{"compound": "brookite TiO2", "space_group": "Pbca", "method": "Buckingham (force field)", "cell volume per atom [Å^3/atom]": 10.6, "expt.": "volume 10.72 Å³/atom (diffraction)"}
{"compound": "ZrCu2Cd", "space_group": "Fm-3m, #225", "method": "DFT (PBE)", "a-axis length [angstrom]": 6.404, "ρ [g/cc]": 8.363, "mean nearest-neighbour distance [angstrom]": 2.773, "minimum distance between any two atoms [angstrom]": 2.773}
{"compound": "FeB-type YNi", "method": "DFT (PBE)", "density of states within about 0.2 eV of the Fermi energy [states/eV per atom]": 0.766}
{"compound": "AuSn4", "space_group": "C2/c, #15", "system": "As atom occupying a Sn lattice site (AsSn), 1 in 24", "method": "DFT (LDA)", "remark": "doubtful: it includes the strain energy of another functional's geometry", "substitutional energy [eV]": 0.35}
{"compound": "NbMo2", "space_group": "P-3m1, #164", "method": "SevenNet-0 (machine-learned potential)", "bulk elastic modulus [GPa]": 236}
{"compound": "epsilon-gallium monotelluride", "system": "2D slab, 1 layer", "method": "DFT (LDA)", "heat of formation [eV/atom]": -0.27}
{"compound": "MnZn3", "space_group": "P6_3/mmc, #194", "method": "vdW-DF", "cell volume per atom [Å^3/atom]": 14.7, "expt.": "MnZn3 (Pm-3m): volume 14.38 Å³/atom (diffraction)"}
{"compound": "(110) β-AlNi surface", "system": "22.5 Å film", "method": "DFT (PBE)", "work function φ [eV]": 4.77, "expt.": "work function 4.8 eV (single crystal, (110) face)"}
{"compound": "Pb6SeTe5", "space_group": "P2/m, #10", "system": "Sb atom occupying a Te lattice site (SbTe) (site 1 of 3), 1 in 10", "method": "DFT (PBEsol)", "theoretical widest band gap in the vicinity of the Fermi level [eV]": 0.345, "theoretical HOMO-LUMO energy gap ΔEHL [eV]": 0.000}
{"compound": "(110) MnFeNi surface", "space_group": "I4mm, #107", "system": "3.5 Å film", "method": "PET-OMat-S (machine-learned potential)", "remark": "not the ground state", "surface energy [J m-2]": 2.24}
{"compound": "GaAl3Sb2As2", "space_group": "Pm", "method": "PET-MAD-S 1.6 (machine-learned potential)", "cell volume per atom [Å^3/atom]": 26.0}
{"compound": "In2SbBi", "space_group": "P4mm, #99", "method": "LAK", "density of states within about 0.4 eV of the Fermi energy [states/eV per atom]": 0.258}
{"compound": "InGa2Al2Sb5", "space_group": "Cm, #8", "method": "DFT (PBEsol)", "a-axis length [angstrom]": 7.615, "lattice constant b [angstrom]": 4.396, "c lattice constant [angstrom]": 18.14}
{"compound": "CuZnSe2", "space_group": "R3m, #160", "method": "DFT (r2SCAN)", "density of states within about 0.2 eV of the Fermi energy [states/eV per atom]": 0.469, "mean Fermi speed [10⁵ m/s]": 4.609}
{"compound": "Ga3AlSb4", "space_group": "R3m, #160", "system": "Ti atom occupying a Ga lattice site (TiGa) (site 1 of 3), 1 in 12", "method": "DFT (r2SCAN)", "net spin magnetization integrated over the cell [μB]": 0.998, "maximum spin magnetic moment on a single atom [μB]": 0.857}
{"compound": "(100) TiNbO4 surface", "space_group": "I-4m2, #119", "system": "3.9 Å film", "method": "DFT (PBEsol)", "surface energy [J m-2]": 0.62}
{"compound": "(010) alpha-zirconium monosilicide surface", "system": "7.5 Å film", "method": "rVV10", "density of states within about 0.2 eV of the Fermi energy [states/eV per atom]": 0.479}
{"compound": "Li2SbNbO6", "space_group": "R-3, #148", "system": "neutral vacancy on the Li sublattice (VLi), 40-atom cell", "method": "DFT (r2SCAN)", "theoretical widest band gap in the vicinity of the Fermi level [eV]": 3.220, "theoretical HOMO-LUMO energy gap ΔEHL [eV]": 0.000}
{"compound": "Sn3S2Se4", "space_group": "P3m1, #156", "system": "Br atom occupying a Se lattice site (BrSe) (site 4 of 4), 1 in 16", "method": "PBE+D3(BJ)", "theoretical widest band gap in the vicinity of the Fermi level [eV]": 0.373, "theoretical HOMO-LUMO energy gap ΔEHL [eV]": 0.000}
{"compound": "Sr2PdO3", "system": "(001) film, about 13 Å thick, with Ba for the outermost Sr", "method": "DFT (PBEsol)", "mean nearest-neighbour distance [angstrom]": 2.201, "vertical distance between the top and bottom atoms [angstrom]": 10.54, "nearest-neighbour separation between a substitutional atom and the host film [angstrom]": 2.655}
{"compound": "NiAs-type magnesium telluride", "space_group": "P6_3/mmc, #194", "method": "DFT (r2SCAN)", "cell volume per atom [Å^3/atom]": 26.3, "expt.": "MgTe (P63mc): volume 33.00 Å³/atom (diffraction)"}
{"compound": "Ru2Ir", "space_group": "C2/m, #12", "method": "r2SCAN+SOC", "remark": "doubtful: it includes the strain energy of another functional's geometry", "heat of formation [eV/atom]": -0.04}
{"compound": "HfWZr4Ti2N8", "space_group": "I4/mmm, #139", "method": "DFT (PBEsol)", "remark": "doubtful: it includes the strain energy of another functional's geometry", "heat of formation [eV/atom]": -1.69}
{"compound": "ZnCd3Se4", "space_group": "P-43m, #215", "method": "WC", "remark": "doubtful: it includes the strain energy of another functional's geometry", "heat of formation [eV/atom]": -0.58}